- MgCaRb2F6 in Fm-3m: LDA V/N 14.3 Å³/atom
- AlIn4As5 in Imm2: SevenNet-l3i5 (machine-learned potential) V/N 28.4 Å³/atom
- SnMg2SiN4 in I-42m, uniaxial strain ε = -1.5% along [100]: r2SCAN V/N 12.0 Å³/atom
- perovskite GaYO3: PBEsol V/N 10.9 Å³/atom
- Ag5Ca in F-43m: PBEsol+D3 V/N 18.8 Å³/atom
- Al3InAs2Sb2 in R3m: HSE06 V/N 27.4 Å³/atom
- Ba2Cu3 in R-3m: BEEF-vdW V/N 30.4 Å³/atom
- InNiRuSc in F-43m: PBEsol V/N 15.5 Å³/atom
- Ti2Se3 in R-3c, -0.5% biaxial strain in the (0001) plane: MACE-MPA-0 (machine-learned potential) V/N 20.8 Å³/atom
- TlNb2 in I4/mmm: r²SCAN-L V/N 19.9 Å³/atom
- NbZr2CN in C2: PBEsol V/N 13.8 Å³/atom
- PbAlMn2 in I4mm: HSE12s V/N 16.8 Å³/atom
- InSbTeSSe in Pm: PET-OMat-S+D3(BJ) (machine-learned potential) V/N 29.2 Å³/atom
- Ta3W2Mo in Cmmm: HISS V/N 16.7 Å³/atom
- CsPSSe2 in Immm, +1.6% uniaxial strain along [100]: PBEsol V/N 32.2 Å³/atom
- Ge2Si3C3 in Pm: r²SCAN+SOC V/N 13.0 Å³/atom
- AgAuCl4 in C2/c, +2% biaxial strain in the (001) plane: r²SCAN+D3(BJ)-ATM+SOC V/N 24.9 Å³/atom [experiment: unstrained AgAuCl4 (C2/c): volume 24.88 Å³/atom (diffraction)]
- cesium hexafluoroaurate(V) in R-3m: CAM-B3LYP V/N 19.1 Å³/atom
- GeSc4STe6 in P-3m1: r²SCAN+rVV10 V/N 27.8 Å³/atom
- Ir7Cd in Fm-3m: r2SCAN V/N 14.7 Å³/atom
- L11 PtCu in R-3m: MEAM (force field) V/N 13.8 Å³/atom
- GaNiPdTi in F-43m: r²SCAN+rVV10 V/N 13.6 Å³/atom
- AlIn2Sc in I-4m2: r²SCAN-L V/N 21.2 Å³/atom
- Pt2RhCu5 in I4/mmm: r²SCAN+SOC V/N 12.8 Å³/atom
- Co2La2GeSi in P4mm: N12 V/N 19.3 Å³/atom
- silver monoiodide in Cmme: PBEsol+D3(BJ)-ATM (remark: doubtful: it relaxed to a cell whose proportions differ from the given one's by over 8%) V/N 30.0 Å³/atom [experiment: AgI (P6mm): volume 34.45 Å³/atom (diffraction)]
- Li2K2SeTe in P4mm, uniaxial strain ε = -1.2% along [110]: mBEEF V/N 26.8 Å³/atom
- Fe2Ca2Ge2C in C2/m: PBEsol V/N 16.2 Å³/atom
- Mg3Hg5S5Te3 in P3m1: r2SCAN V/N 28.3 Å³/atom
- MgCdSTe in Pmm2: MS0 V/N 28.9 Å³/atom
- Sc3C in R-3m: OFR2 V/N 19.4 Å³/atom
- LuSr2PO6 in Fm-3m, relaxed from C2/m: r2SCAN V/N 11.7 Å³/atom